Calculated properties

Within GGA-PBEsol, orthorhombic MgO5Si2 (Cmcm, orthorhombic) (remark: doubtful: two programs disagree under PBEsol) is found to have a shear modulus (Hill average) of 83.78 GPa, a Young's modulus (Hill average) of 216.4 GPa, a Poisson's ratio (Hill average) of 0.292, a longitudinal speed of sound in a polycrystal of 9.014 km/s, a transverse speed of sound in a polycrystal of 4.888 km/s and an elastic Debye temperature of 766.7 K. monoclinic AsBi3Sn2Zn2 (C2, monoclinic) was studied in PET-MAD-S 1.6 (machine-learned potential), where its shear modulus (Hill average) equals 21.13 GPa, its Young's modulus (Hill average) equals 54.33 GPa, its highest zone-centre vibration of the computed cell equals 220.3 cm⁻¹, its Poisson's ratio (Hill average) equals 0.286, its longitudinal speed of sound in a polycrystal equals 3.189 km/s and its transverse speed of sound in a polycrystal equals 1.746 km/s. cubic Mn4ScTi (F-43m, cubic) was studied in PET-OMat-S (machine-learned potential), where its shear modulus (Hill average) equals 29.53 GPa, its Young's modulus (Hill average) equals 83.61 GPa, its elastic constant C11 equals 205.5 GPa, its elastic constant C12 equals 145.7 GPa, its elastic constant C44 equals 29.27 GPa and its Poisson's ratio (Hill average) equals 0.416. Within PET-OMat-S (machine-learned potential), tetragonal AgCaMg (I4mm, tetragonal) is found to have a shear modulus (Hill average) of 17.85 GPa, a Young's modulus (Hill average) of 46.56 GPa, an elastic constant C11 of 60.06 GPa, an elastic constant C12 of 30.70 GPa, an elastic constant C13 of 31.90 GPa and an elastic constant C33 of 49.06 GPa. Within Stillinger-Weber (force field), Cd2HgZnSe4 (I-4) is found to have a shear modulus (Hill average) of 27.51 GPa, a Young's modulus (Hill average) of 71.01 GPa, a highest zone-centre vibration of the computed cell of 298.6 cm⁻¹, an energy of mixing from Hg3ZnSe4 and Cd3ZnSe4 in the I-42m structure of 0.532 meV/atom, a Poisson's ratio (Hill average) of 0.291 and a longitudinal speed of sound in a polycrystal of 3.840 km/s. Within PET-OMAD-S (machine-learned potential), rhombohedral CuGa2La (R-3m, rhombohedral) is found to have a shear modulus (Hill average) of 35.40 GPa, a Young's modulus (Hill average) of 91.48 GPa, an elastic constant C11 of 133.8 GPa, an elastic constant C12 of 51.03 GPa, an elastic constant C13 of 48.10 GPa and an elastic constant C33 of 103.8 GPa. As measured, BaO (rock salt, Fm-3m) has a shear modulus of 35.37 GPa (298 K, adiabatic, Hill average of single-crystal constants, ultrasonic pulse). hexagonal BaO (P6_3/mmc, hexagonal) was studied in r²SCAN, where its shear modulus (Hill average) equals 14.41 GPa, its Young's modulus (Hill average) equals 40.09 GPa, its elastic constant C11 equals 74.82 GPa, its elastic constant C12 equals 65.66 GPa and its elastic constant C13 equals 39.43 GPa. rhombohedral AlIn3Mg2O8 (R-3m, rhombohedral) was studied in MACE-MPA-0 (machine-learned potential), where its shear modulus (Hill average) equals 64.16 GPa, its Young's modulus (Hill average) equals 166.9 GPa, its elastic constant C11 equals 230.6 GPa, its elastic constant C12 equals 100.2 GPa, its elastic constant C13 equals 83.83 GPa and its elastic constant C33 equals 261.9 GPa. monoclinic PS2Se2Tl (C2, monoclinic) was studied in PET-OMAD-S+D3(BJ) (machine-learned potential), where its shear modulus (Hill average) equals 12.53 GPa, its Young's modulus (Hill average) equals 32.66 GPa, its Poisson's ratio (Hill average) equals 0.304, its longitudinal speed of sound in a polycrystal equals 2.906 km/s, its transverse speed of sound in a polycrystal equals 1.543 km/s and its elastic Debye temperature equals 177.8 K. SrAl2As2 (P63/mmc) was studied in PET-OMAD-S (machine-learned potential), where its shear modulus (Hill average) equals 39.58 GPa, its Young's modulus (Hill average) equals 96.23 GPa, its elastic constant C11 equals 110.6 GPa, its elastic constant C12 equals 32.03 GPa, its elastic constant C13 equals 29.51 GPa and its elastic constant C33 equals 104.9 GPa. Within PET-OMAD-S (machine-learned potential), cubic Lu4O (Pm-3m, cubic) is found to have a shear modulus (Hill average) of 36.78 GPa, a Young's modulus (Hill average) of 94.46 GPa, an elastic constant C11 of 105.8 GPa, an elastic constant C12 of 56.55 GPa, an elastic constant C44 of 48.12 GPa and a Poisson's ratio (Hill average) of 0.284. In the lab, ClRb (B1, Fm-3m) shows a longitudinal speed of sound of 3.09 km/s (polycrystal). In the lab, ClRb (Fm-3m) shows a shear modulus of 7.63 GPa and a Young's modulus of 19 GPa (polycrystal, 298 K). In the lab, ClRb (rock salt, Fm-3m) shows a Poisson's ratio of 0.295 (298 K, Hill average of single-crystal elastic constants, ultrasonic pulse). rhombohedral ClRb (R3m, rhombohedral) was studied in GGA-PBEsol, where its shear modulus (Hill average) equals 7.72 GPa, its Young's modulus (Hill average) equals 20.02 GPa, its energy relative to the rocksalt structure equals 23.60 meV/atom, its Poisson's ratio (Hill average) equals 0.296 and its longitudinal speed of sound in a polycrystal equals 3.047 km/s.